Calculated properties

When a KBiSe2(11-20) slab in R3m (slab thickness = 8.4 Å) is calculated with DFT-HSE06, the calculated band gap Eg is 2.51 eV. Experimentally, bulk KBiSe2 (R-3m) has a band gap of 1.09 eV (powder, diffuse reflectance).

We ran DFT-HSE06 on K2CuSb in Cmcm and found that its calculated band gap Eg is 1.76 eV.

When a slab model of the (001) surface of Cu2Al (approximately 8 Å in thickness, {0001}-oriented in the parent hexagonal frame, titanium in place of the outermost aluminum) is calculated with DFT-PBEsol, the calculated band gap Eg is 0.00 eV.

When the (11-20) surface of CaSnTeO6 in P312 (10.6 Å film) is calculated with HISS, the calculated band gap Eg is 4.13 eV.

We ran optPBE-vdW on Ti4W4Co4Ni3Pt in Immm and found that its calculated band gap Eg is 0.00 eV.

When L12 NbRu3 is calculated with DFT-r2SCAN, the calculated band gap Eg is 0.00 eV. In the lab, NbRu3 (phase not stated) shows a band gap of 0 eV (a metal, no gap).

We ran HISS on a CaRuSn(100) slab in P4/nmm (slab thickness = 6.8 Å) and found that its calculated band gap Eg is 0.00 eV.

When a Heusler HfNi2Al(110) slab (slab thickness = 4.3 Å) is calculated with DFT-PBEsol, the calculated band gap Eg is 0.00 eV. Measurements on bulk HfNi2Al (Heusler, Fm-3m) find a band gap of 0 eV (a metal, no gap).

When a Ga2SSe2(010) slab in Cm (slab thickness = 11.3 Å) is calculated with DFT-HSE06, the calculated band gap Eg is 2.79 eV.

When a (110) slab of KBr3 (potassium tribromide) in P-1 (slab thickness = 10.9 Å) is calculated with DFT-HSE06, the calculated band gap Eg is 2.86 eV.

When RbK2Tl3I6 in C2/m is calculated with DFT-HSE06, the calculated band gap Eg is 3.85 eV.

We ran WC on Zr4PdPt3Ge4 in Pm and found that its calculated band gap Eg is 0.00 eV.

When Ni5Si in P-62m is calculated with DFT-r2SCAN, the calculated band gap Eg is 0.00 eV.

We ran DFT-r2SCAN on an ordered GaP0.8As0.2(100) slab in I-4m2 (slab thickness = 5.8 Å) and found that its calculated band gap Eg is 0.57 eV. Measurements on bulk GaP0.8As0.2 (alloy, F-43m) find a band gap of 2.2 eV (300 K).

We ran PBEsol+DMFT on a VSiO3(001) slab in C2/c (slab thickness = 7.4 Å) (remark: not the ground state) and found that its calculated band gap Eg is 1.53 eV.

When the (110) surface of ScPdIn2 in C2/m (4.5 Å film) is calculated with HSE12, the calculated band gap Eg is 0.00 eV.